Simulation summary

## α-IrV (Cmmm, orthorhombic)
B3LYP results
atomic volume: 14.1 Å³ per atom
experimental value: volume 13.67 Å³/atom (diffraction)

## monazite EuO4P
BEEF-vdW results
atomic volume: 12.7 Å³ per atom
experimental value: volume 11.57 Å³/atom (diffraction)